DFT results

We ran GGA-PBEsol on ZrNi2 (space group Fd-3m) and found that its atomic volume is 13.5 Å3/atom. As measured, it has a volume of 13.78 Å³/atom (diffraction).